Calculated properties

With r2SCAN+rVV10, we obtain for Cr3WSb8 (P422, No. 89) ((110)-plane biaxial strain: -2.4%) a volume of 21 Å³ per atom.
With r2SCAN, we obtain for BaCaIrGa (R3m, No. 160) a volume of 33 Å³ per atom.
With LAK, we obtain for MgGaAlS3Te (P1, No. 1) a volume of 25 Å³ per atom.
With PBEsol+D3(BJ), we obtain for H5NCl2 (Imm2, No. 44) (pressure: 2 GPa) a volume of 12 Å³ per atom.
Calculations on MgAl5 (P1, No. 1) with MACE-MPA-0 (machine-learned potential) (remark: doubtful) yield a volume of 17 Å³ per atom.
Calculations on Cs2KZrOBr5 (I4mm, No. 107) with r2SCAN yield a volume of 35 Å³ per atom.
Calculations on B19 MoRh (Pmma) (+2.4% uniaxial strain along [010]) with PBEsol yield a volume of 14 Å³ per atom.
Calculations on Y3Au2Ag (P4/mmm, No. 123) with MS-PBEl yield a volume of 23 Å³ per atom.
Calculations on MgYAuGa (F-43m, No. 216) with HSE06 yield a volume of 20 Å³ per atom.
Calculations on CdZn2SeS2 (Cc, No. 9) with r2SCAN yield a volume of 22 Å³ per atom.
Calculations on CuAgCdSnS4 (I-4, No. 82) with r2SCAN yield a volume of 23 Å³ per atom.
With r2SCAN+SOC, we obtain for Ag2AcLaSe4 (P2/m, No. 10) a volume of 27 Å³ per atom.
Calculations on NiCu2Sn2 (P-6m2, No. 187) with PET-OMat-S (machine-learned potential) yield a volume of 17 Å³ per atom.
With MACE-MPA-0 (machine-learned potential), we obtain for TiGeN2O (Cc, No. 9) a volume of 16 Å³ per atom.
Calculations on SrHfV2O8 (C2/m, No. 12) (-0.75% [001] uniaxial strain) with r2SCAN yield a volume of 15 Å³ per atom.
Calculations on LaGaSi (Pmmm, No. 47) with optPBE-vdW yield a volume of 23 Å³ per atom.
With HSE06, we obtain for MnFe2Si (Fm-3m) (remark: doubtful) a volume of 12 Å³ per atom. Experimentally, MnFe2Si (Fm-3m) has a volume of 10.92 Å³/atom (diffraction).
With PET-OMat-S (machine-learned potential), we obtain for ZrAu4 (I4/m, No. 87) a volume of 18 Å³ per atom.
Calculations on CGe3 (P-4m2, No. 115) with PBEsol yield a volume of 17 Å³ per atom.
With r2SCAN, we obtain for Pd2In2Sn (P-3m1, No. 164) a volume of 20 Å³ per atom.
Calculations on PdAuO2 (P63/mmc) with r2SCAN yield a volume of 14 Å³ per atom.
With r2SCAN+D3(BJ), we obtain for ordered Cd0.125Zn0.875S (P3m1, No. 156) a volume of 20 Å³ per atom.
With PBEsol, we obtain for SrMg4Ge3 (P4/mmm, No. 123) a volume of 22 Å³ per atom.
Calculations on Hf2RhAu (P4/mmm, No. 123) with PET-OMAD-S (machine-learned potential) (remark: doubtful: it relaxed to a cell whose proportions differ from the given one's by over 8%) yield a volume of 18 Å³ per atom.